Within PW91, BiVSe4 in Cmmm is found to have a net magnetization of 0.1 μB/atom.
InAlCdO4 in R3m was studied in DFT-HSE06, where its calculated minimum direct energy gap equals 2.634 eV.
Within SevenNet-0 (machine-learned potential), Ru2PtAgAl2 in P4mm (remark: doubtful: it relaxed to a cell whose proportions differ from the given one's by over 8%) is found to have an E_form of -0.3 eV/atom.
Within DFT-PBE, NaTiSi2O6 in C2/c (+0.75% uniaxial strain along [100]) is found to have a maximum local spin moment of 0.836 μB, an energy relative to the unstrained structure of 0.245 meV atom⁻¹ and a stress along the uniaxial loading direction (positive for tension) of 1.143 GPa.
Within DFT (LDA), ordered Sn0.5Si1.5GeC in Pm (shear strain of +3.6% between the [001] and [010] directions) is found to have an energy relative to the unstrained structure of 3.771 meV atom⁻¹ and a shear stress σs of 2.208 GPa.
Within revPBE, a sheet of NbS2 (on the lattice of MoS2) is found to have a near-Fermi-level density of states (DOS, window half-width ≈ 0.4 eV) of 0.477 states/eV per atom.
Within DFT-PBEsol, RbCuO in I4/mmm is found to have a ρ_calc of 4.263 g/cm^3, a ⟨dNN⟩ of 2.155 Å, an a-axis length of 9.423 Å, a lattice constant c of 5.791 Å and an average distance from the Rb site to its 4 nearest neighbors of 2.866 Å. Experimentally, RbCuO (I4/mmm) has a = 9.541, c = 5.812 Å (diffraction).
Within PET-OMat-S (machine-learned potential), KCrSe2 in R3m is found to have a V/N of 24 A^3/atom.